First-principles data

Compound	Symmetry	System	Functional	Remark	Calculated band gap [eV]	experimental value
ScSbSe	No. 129	+4.5% uniaxial strain along [001]	HISS+SOC	-	0.00	-
ordered RuAl0.25Ga0.75	No. 229	-	LDA	-	0.00	-
rhombohedral LaFeO3	-	-	mBEEF	-	0.00	-
hexagonal GaP	-	at 1.5 GPa	GW (G0W0 from PBE)	-	2.08	GaP (wurtzite, P63mc): band gap = 2.13 eV (nanostructure, 4 K)
Nb2CSb	No. 194	on the lattice of Hf2CSb	BLYP	-	0.00	-
ordered CaBr0.5Cl3.5	No. 1	-	r2SCAN+D4	-	2.64	-
Sc6Si2Te3Se	No. 5	-	r2SCAN+SOC	-	0.00	-
In3GaTe2SeS	No. 8	-	rVV10	doubtful: the gap is so narrow that the bands may be crossed or inverted	0.04	-
Bi3SbS3Te3	No. 6	-	HSE06+D3(BJ)	-	0.83	-
LaRh2Pt3	No. 65	-	HSE12s	-	0.00	-
InGa3Te3S	No. 156	-2% biaxial strain in the (0001) plane	SCAN+rVV10	-	0.87	-
PbGe3	R3m	-	HISS	-	0.00	-